Computed values

We ran PET-MAD-S 1.6+D3(BJ) (machine-learned potential) on In4AlGaP2As4 in Cm, #8 (biaxially strained by +1.5% in the (001) plane) (remark: without LO-TO splitting) and found that its highest Γ-point phonon frequency is 351 cm-1.
We ran Hartree-Fock on PbHg5S2Te4 in P3m1 and found that its theoretical direct band gap is 4.961 eV.
When Nb4Ru3Al in P4/mmm, #123 is calculated with PBEsol, the theoretical energy band gap is 0.00 eV.
When Ti2PtIn in P4/mmm, #123 is calculated with PBEsol, the V/N is 16.5 Å^3/atom.
When HgMg3O4 in P-4m2, #115 is calculated with HSEsol+SOC, the V/N is 12.8 Å^3/atom.
When lithium indium oxide in R3m, #160 is calculated with PBEsol, the theoretical direct band gap is 2.152 eV.
Experimentally, unstrained Bi2Se3 (rhombohedral alpha, R-3m) has a highest zone-centre phonon of 172 cm⁻¹ (single crystal, Raman spectroscopy). We ran PBEsol on bismuth triselenide in P21/m, #11 (biaxially strained by -1.5% in the (100) plane) (remark: without LO-TO splitting) and found that its highest Γ-point phonon frequency is 176 cm-1.
We ran PBEsol on zinc tin antimonide in I-42d, #122 (biaxially strained by +2.4% in the (001) plane) and found that its energy relative to the unstrained structure is 6.950 meV atom⁻¹ and its average in-plane stress (tensile positive) is 1.495 GPa.
We ran SG4 on Ga7P2N4Sb in R3m and found that its D(E) averaged from about 0.4 eV below to about 0.4 eV above EF is 0.125 states/eV per atom.
We ran HSE06 on Ta5Pt in C2/m, #12 and found that its theoretical energy band gap is 0.00 eV.
We ran LDA on Sc3In2AlN6 in P-3m1, #164 and found that its V/N is 10.9 Å^3/atom.
When K2CdThS4 in P2/m, #10 is calculated with r2SCAN+D4, the V/N is 26.3 Å^3/atom.
When Ba2ScRuO6 in R-3m, #166 (constrained to the Ba2LaRuO6 lattice) is calculated with r2SCAN, the minimum optical phonon frequency ω_min at the Γ point (imaginary modes negative) is -185.4 cm-1.
We ran r2SCAN on Ti3Cu2 in I4/mmm, #139 (at 4 GPa) and found that its cell length a is 3.052 Å, its lattice parameter c is 15.38 Å, its calculated density is 6.278 g cm⁻³, its average distance from each atom to its closest neighbor is 2.598 Å, its shortest bond length from Cu to its first coordination sphere is 2.507 Å and its largest Cu–ligand distance in the first coordination shell is 3.207 Å.
We ran rigid-ion Morse (force field) on SiGeO4 in Cc, #9 (remark: doubtful) and found that its V/N is 18.9 Å^3/atom.
When Rh2Co3Ni in C2/m, #12 (+2% [001] uniaxial strain) is calculated with PBEsol+SOC, the net spin moment is 1.13 μ_B/atom.
We ran HSE06+D3(BJ) on HfTiSe2Te2 in P-3m1, #164 (+1% [11-20] uniaxial strain) (remark: without LO-TO splitting) and found that its highest Γ-point phonon frequency is 306 cm-1.
When KLi2As in R3m is calculated with HSE06, the theoretical direct band gap is 0.883 eV.
When HgGeSb2 in R-3m, #166 (constrained to the InGeSb2 lattice) is calculated with PBEsol, the minimum optical phonon frequency ω_min at the Γ point (imaginary modes negative) is 73.02 cm-1.
When TaNbCo6Al4 in I4/mmm, #139 (biaxially strained by -2.25% in the (001) plane) is calculated with PBEsol, the D(E) averaged from about 0.4 eV below to about 0.4 eV above EF is 0.540 states/eV per atom, the energy relative to the unstrained structure is 14.45 meV atom⁻¹ and the average in-plane stress (tensile positive) is -8.736 GPa.
In the lab, unstrained ZrAs (P63/mmc) shows a band gap of 0 eV (metallic, no gap). When TiP-type zirconium monoarsenide in P63/mmc, #194 (under +3.6% shear between [11-20] and [0001]) is calculated with HSE12, the theoretical energy band gap is 0.00 eV.
When Li2ClBr in P-4m2, #115 (at 0.5 GPa) is calculated with PBEsol (remark: without LO-TO splitting), the highest Γ-point phonon frequency is 390 cm-1.
When MnFe2Pd in I4/mmm is calculated with MACE-MPA-0 (machine-learned potential) (remark: not the ground state; doubtful: it relaxed to a cell whose proportions differ from the given one's by over 8%), the minimum optical phonon frequency ω_min at the Γ point (imaginary modes negative) is 151.8 cm-1.
When YCuO3 in R-3c, #167 is calculated with r2SCAN, the D(E) averaged from about 0.4 eV below to about 0.4 eV above EF is 0.252 states/eV per atom and the highest Γ-point phonon frequency of the simulation cell is 629.1 cm-1.